DFT results

Compound; Symmetry; System; Method; Remark; Result; lab value
Zr2AgAl2; P4/mbm; (100) surface, 9.9 Å film; HSE; -; calculated band gap Eg 0.00 eV; -
Ca₂Pt₃AuGe₄; C222; arsenic on the germanium site (AsGe) (site 1 of 3), 1 in 12; PET-MAD-S 1.6 (machine-learned potential); -; ΔE_sub -0.08 eV; -
MgZn7SSe7; Cm; -; HSE; -; ΔHf -0.94 eV atom⁻¹; -
SrRhGa (101) surface; P4/nmm; 11.2 Å film; r²SCAN; -; "mean nearest-neighbour distance 2.647 Å; separation of the film's two opposite outermost atomic planes 10.62 Å; shortest interatomic distance 2.409 Å"; -
Hf₃Co₂Cu₃; P31m; iridium on the cobalt site (IrCo), 1 in 6; optB88-vdW; -; density of electronic states g(E) within roughly 0.4 eV on either side of the Fermi level 0.727 states/eV per atom; -
Cd₂SSe (001) surface; Pmmn; 7.8 Å film; HSE; -; ionization energy 5.46 eV; -
wolframite indium tantalate; -; molybdenum on the tantalum site (MoTa), 1 in 4; r2SCAN+D3(BJ); -; "total spin magnetic moment of the cell 1 Bohr magnetons; largest on-site spin moment 0.558 Bohr magnetons"; -
Ba₂LaRuO₆; P1̄; -; HSE; not the ground state; "calculated max. energy gap near EF 2.229 eV; calculated occupied-unoccupied gap 2.229 eV; largest on-site spin moment 1.904 Bohr magnetons"; ordered moment = 1.96 μB (powder, for Ru, neutron diffraction)